Simulation summary

1. Mn9Ag2IrN3 in P-3m1: DFT (PBE) heat of formation -0.16 eV atom⁻¹
2. ScInGaN3 in P3m1: DFT (PBE) (remark: doubtful: it includes the strain energy of another functional's geometry) heat of formation -0.52 eV atom⁻¹
3. Ge3SnSi2N8 in Pm: DFT (PBEsol) (remark: doubtful) heat of formation -0.38 eV atom⁻¹
4. ZrSeTe in P3m1: PBE+D3(BJ) heat of formation -1.11 eV atom⁻¹
5. Ag2NiSn in P4/nmm: r2SCAN meta-GGA (remark: doubtful: it includes the strain energy of another functional's geometry) heat of formation 0.03 eV atom⁻¹
6. scandium tantalate in Cmc21: DFT-LDA (remark: doubtful: it includes the strain energy of another functional's geometry) heat of formation -3.45 eV atom⁻¹
7. Ta2NbP3 in Amm2: DFT (PBEsol) heat of formation -1.05 eV atom⁻¹
8. Cs2CdF4 in I4/mmm: DFT-LDA (remark: doubtful: it includes the strain energy of another functional's geometry) heat of formation -2.66 eV atom⁻¹
9. LaZn3PbSi in P63/mmc: PBEsol+D3(BJ) (remark: doubtful: it includes the strain energy of another functional's geometry) heat of formation -0.03 eV atom⁻¹
10. Cu2NiSn in P21/m: SevenNet-0 (machine-learned potential) heat of formation -0.08 eV atom⁻¹; vs experimental value: Cu2NiSn (alloy, Fm-3m): formation enthalpy = -56.39 kJ/mol, or -0.1461 eV/atom (298 K, tin solution drop calorimetry)
11. SnGeTe3Se, two-dimensional structure: r2SCAN+D3(BJ) (remark: doubtful: it includes the strain energy of another functional's geometry) heat of formation 0.03 eV atom⁻¹
12. TaMo2SnSe8 in P-6m2: DFT-LDA heat of formation -0.53 eV atom⁻¹
13. CsSnIBr2 in P4/mmm: revPBE (remark: doubtful: it includes the strain energy of another functional's geometry) heat of formation -1.16 eV atom⁻¹
14. LaTa3O9 in C2/m: SevenNet-0 (machine-learned potential) heat of formation -3.09 eV atom⁻¹
15. TaNbP2 in Pc: PET-MAD-S 1.6+D3(BJ) (machine-learned potential) heat of formation -1.10 eV atom⁻¹
16. Ca2PI in R-3m: r2SCAN meta-GGA heat of formation -1.69 eV atom⁻¹
17. GeBiSbTe4 in R3m: DFT-LDA heat of formation -0.12 eV atom⁻¹
18. FeCo2Pt3 in C2/m: DFT (PBE) heat of formation -0.14 eV atom⁻¹
19. WSSe in P3m1: PET-MAD-S 1.6+D3(BJ) (machine-learned potential) heat of formation -0.81 eV atom⁻¹
20. TiNbGe2Si2 in C2: PW91 (remark: doubtful: it includes the strain energy of another functional's geometry) heat of formation -0.41 eV atom⁻¹
21. Th3ScAs4 in Pm-3m: PET-MAD-S 1.6 (machine-learned potential) heat of formation -1.53 eV atom⁻¹
22. HfTi3S8 in Cmmm: SevenNet-l3i5 (machine-learned potential) heat of formation -1.24 eV atom⁻¹
23. AlIn3N4 in P3m1: PET-MAD-S 1.6 (machine-learned potential) heat of formation -0.42 eV atom⁻¹
24. Mg3As2P4 in P-43m: DFT-LDA heat of formation -0.11 eV atom⁻¹